[PET-OMat-S (machine-learned potential)] NaTl (sodium thallide) in No. 227, (001) face, 9.6 Å film: surface energy γ = 0.31 J/m^2
[DFT (PBEsol)] InBP2 in No. 160: volume per atom = 17.8 Å³/atom
[PBE+D4] Tl2Ga2Se3Te in No. 156, Mg on the Tl site (next to 3 Te and 1 Tl), 25% Mg (remark: doubtful): total spin moment m_s of the cell = 0.227 Bohr magnetons, largest local spin magnetic moment μ_spin = 0.077 Bohr magnetons
[DFT (PBEsol)] PtNiGe2 (platinum nickel germanide) in No. 31, (100) face, 5.4 Å film: mean distance to the closest neighbouring atom = 2.372 Å, height difference between the highest and lowest nuclei in the film = 3.565 Å, closest atom–atom distance = 2.301 Å
[DFT (PBEsol)] zinc-blende GaP in F-43m, (110) surface, 7.7 Å film: ionisation energy = 5.35 eV [expt.: ionisation energy 5.95 eV ((110) face)]
[DFT (PBE)] intermetallic RuCuAl4 in No. 123, neutral antisite Cu on the Ru sublattice, 24-atom cell, from the pure elements (remark: doubtful: it includes the strain energy of another functional's geometry): formation energy = 1.49 eV
[MACE-MPA-0 (machine-learned potential)] intermetallic AuCuSn2 in No. 164, (11-20) face, 4.3 Å film: surface energy γ = 0.58 J/m^2
[HSE06 hybrid DFT] Li8P2BrCl in No. 10: calculated maximum gap around the Fermi energy = 1.587 eV, calculated HOMO-LUMO energy gap ΔE_HL = 1.587 eV
[PET-MAD-S 1.6 (machine-learned potential)] PbSi3C2Ge2 in No. 6 (remark: doubtful: it relaxed to a cell whose proportions differ from the given one's by over 8%): volume per atom = 17.1 Å³/atom
[DFT (PBEsol)] zinc-blende ScN in F-43m, (110) surface, 5.1 Å film: calculated minimum direct band gap = 1.545 eV [expt.: bulk ScN (rock-salt, Fm-3m): smallest direct gap 2.1 eV]
[DFT-LDA] CuAgGa2Se4 (copper silver gallium selenide) in No. 82, Pb on the Cu site, 1 in 4 (remark: doubtful: it includes the strain energy of another functional's geometry): substitution energy = 1.17 eV
[r2SCAN meta-GGA] AlIn3O6 (aluminum indium oxide) in No. 146: m_e* = 0.25 m₀
[HSE06 hybrid DFT] MgZnO2 (magnesium zinc oxide) in No. 156, N on the O site (next to 3 Mg and 1 Zn), 1 in 16: calculated maximum gap around the Fermi energy = 2.137 eV, calculated HOMO-LUMO energy gap ΔE_HL = 0.000 eV, total spin moment m_s of the cell = 1 Bohr magnetons, largest local spin magnetic moment μ_spin = 0.564 Bohr magnetons [expt.: Mg0.5Zn0.5O (alloy): band gap 4.5 eV (film, metastable solid solution)]
[DFT (PBE)] MoGeSi in I4mm, Sn substituting for Ge, 1 in 9: density of states N(E) averaged over approximately E_F ± 0.4 eV = 0.199 states/eV per atom
[PBE+D3(BJ)] Al3InP2As2 in No. 42 (remark: doubtful: it includes the strain energy of another functional's geometry): enthalpy of mixing ΔH_mix from the P-4m2 end members In2PAs and Al2PAs = 3.169 meV per atom
[DFT (PBE)] Fe2Ni in I4/mmm, (110) surface, 8.8 Å film: magnetization M = 2.02 μB/atom
[DFT (PBE)] zinc-blende ZnSe in F-43m, (110) surface, 4.1 Å film: electron affinity (EA) = 3.43 eV [expt.: electron affinity 4.12 eV ((110) face, photoemission ionisation energy minus band gap)]
[r2SCAN meta-GGA] TiSi in Cmmm, neutral Si-on-Ti antisite, 32-atom cell: average outward displacement of the defect's nearest neighbors = -0.015 Å, maximum host-atom displacement = 0.211 Å
[DFT-LDA] fluorite-type CoSi2 in Fm-3m, Al substituting for Si, 1 in 16: density of states N(E) averaged over approximately E_F ± 0.4 eV = 0.402 states/eV per atom
[r2SCAN meta-GGA] rhombohedral B4C in R-3m, Ga substituting for C (2-fold site), 1 in 12 (remark: doubtful): total spin moment m_s of the cell = 0.481 Bohr magnetons, largest local spin magnetic moment μ_spin = 0.061 Bohr magnetons
[HSE06@PBE] GeSi3 in No. 160, (11-20) face, 9.7 Å film, hydrogen-capped: ionisation energy = 4.97 eV
[PET-OMat-S+D3(BJ) (machine-learned potential)] 1T-SnSSe, free-standing 2D crystal, 3 layers: cleaving energy = 0.36 J/m^2
[DFT (PBEsol)] zinc-blende CdTe in F-43m, (110) surface, 11.4 Å film: calculated E_gap = 1.35 eV [expt.: bulk CdTe (F-43m): band gap 1.47 eV (300 K)]
[DFT-LDA] SiPBr in Ima2, S substituting for Br, 1 in 10: total spin moment m_s of the cell = 1 Bohr magnetons, largest local spin magnetic moment μ_spin = 0.461 Bohr magnetons
[DFT (PBE)] PbSiGe2 in P-4m2: ρ_calc = 5.843 g/cm3, mean distance to the closest neighbouring atom = 2.547 Å, avg. distance from Si to its 4 NNs = 2.490 Å, avg. distance from Pb to its 4 NNs = 2.719 Å
[SevenNet-0 (machine-learned potential)] D022 VNi3 in No. 139, (100) face, 3.5 Å film: surface energy γ = 2.38 J/m^2
[DFT (PBE)] intermetallic La2MgIn9 in No. 164: B_0 = 45 GPa
[HSE06 hybrid DFT] Nb2WVO8 (niobium tungsten vanadium oxide) in No. 35, neutral O vacancy (site 4 of 4), 24-atom cell (remark: not the ground state): total spin moment m_s of the cell = 5.994 Bohr magnetons, largest local spin magnetic moment μ_spin = 1.528 Bohr magnetons
[DFT (PBE)] Cd2Zn5O7 (cadmium zinc oxide) in No. 160, neutral Zn vacancy (site 3 of 5), 42-atom cell: total spin moment m_s of the cell = 1.917 Bohr magnetons, largest local spin magnetic moment μ_spin = 0.310 Bohr magnetons
[DFT-LDA] diopside (calcium magnesium disilicate) in No. 15: m_e* = 0.45 m₀
[DFT (PBE)] disodium sulfate (V), (001) face, 9.4 Å film: ionisation energy = 6.94 eV
[r2SCAN meta-GGA] CdMnTi2O6 (cadmium manganese titanium oxide) in No. 7, Ga on the Cd site, 1 in 4 (remark: not the ground state; doubtful: the moment doesn't fit the electron count, so bands are partly filled on this k-mesh): total spin moment m_s of the cell = 19.97 Bohr magnetons, largest local spin magnetic moment μ_spin = 4.119 Bohr magnetons